DFT results

Q: What does PBEsol give for ordered Ga0.5Al0.5P [R3m] (at 6 GPa)?
A: The lowest optical phonon at the zone centre (negative if imaginary) is 77.32 cm⁻¹.

Q: What does Tersoff (force field) give for GeSi2 [P-3m1] (-1.2% uniaxial strain along [1-100])?
A: The lowest optical phonon at the zone centre (negative if imaginary) is 113.0 cm⁻¹.

Q: What does PBE give for MgCd2Zn2S5 [R3m] (at 2 GPa)?
A: The lowest optical phonon at the zone centre (negative if imaginary) is 33.23 cm⁻¹, the mean electronic relative permittivity is 5.565 and the long-wavelength refractive index (mean over directions) is 2.359.

Q: What does PBE give for ordered Ge0.25Si0.75 [P3m1] (at 2 GPa)?
A: The lowest optical phonon at the zone centre (negative if imaginary) is 84.02 cm⁻¹.

Task: estimate the PBEsol result for zinc-blende aluminum phosphide (-1% biaxial strain in the (001) plane).
Answer: lowest optical phonon at the zone centre (negative if imaginary) 440.1 cm⁻¹, mean electronic relative permittivity 8.294, long-wavelength refractive index (mean over directions) 2.880 and birefringence (extraordinary less ordinary index) 0.017
In the lab, unstrained AlP (F-43m) shows an electronic permittivity of 7.54. In the lab, unstrained AlP (zincblende, F-43m) shows a refractive index of 3 (at 500 nm).

Task: estimate the MACE-MPA-0 (machine-learned potential) result for TiCrN2 [P4/mmm].
Answer: lowest optical phonon at the zone centre (negative if imaginary) 91.94 cm⁻¹

Q: What does MACE-MPA-0 (machine-learned potential) give for Co5Pt3SiGe3 [P3m1]?
A: The lowest optical phonon at the zone centre (negative if imaginary) is 51.93 cm⁻¹.

Task: estimate the PBE result for CdI2-type palladium ditelluride (-1% biaxial strain in the (0001) plane).
Answer: lowest optical phonon at the zone centre (negative if imaginary) 79.36 cm⁻¹

Task: estimate the PBE result for cubic cesium lithium molybdate.
Answer: lowest optical phonon at the zone centre (negative if imaginary) -65.44 cm⁻¹

Q: What does LDA give for hexagonal niobium diboride?
A: The lowest optical phonon at the zone centre (negative if imaginary) is 437.0 cm⁻¹.

Task: estimate the PBEsol result for a sheet of Ge2SSe.
Answer: lowest optical phonon at the zone centre (negative if imaginary) -92.57 cm⁻¹

Q: What does SevenNet-0 (machine-learned potential) give for SnSi3C2Ge2 [Pm]?
A: The lowest optical phonon at the zone centre (negative if imaginary) is 75.75 cm⁻¹.

Q: What does MACE-MPA-0 (machine-learned potential) give for Pt3CuAl4 [R3]?
A: The lowest optical phonon at the zone centre (negative if imaginary) is 83.47 cm⁻¹.

Task: estimate the LDA result for V2CN [P4/mmm] (-0.8% biaxial strain in the (110) plane).
Answer: lowest optical phonon at the zone centre (negative if imaginary) 204.2 cm⁻¹

Q: What does AM05 give for WMo2 [P-3m1] (+3.6% biaxial strain in the (0001) plane)?
A: The lowest optical phonon at the zone centre (negative if imaginary) is 160.5 cm⁻¹.

Q: What does MACE-MPA-0 (machine-learned potential) give for HgCdSeTe [P3m1]?
A: The lowest optical phonon at the zone centre (negative if imaginary) is 30.72 cm⁻¹.